Computed values

## w-BN in P63mc, (11-20) surface, 3.8 Å film
r²SCAN results
computed minimum vertical band gap: 3.258 eV
expt.: BN (hexagonal (layered), P63/mmc): smallest direct gap 6.42 eV (film, 300 K, photocurrent excitation spectroscopy)

## HfSnMoS6, In substituting for Sn in a sheet, 1 in 4
GGA-PBEsol results
WF: 5.82 eV

## (10-10) 2H-germanium surface, 10.4 Å film, hydrogen-capped
GGA-PBEsol results
IP: 4.28 eV

## Ba2Sr2MoRuO8 in C2, no. 5
GGA-PBE results
a: 5.599 Å
length of lattice vector b: 13.28 Å
cell length c: 5.595 Å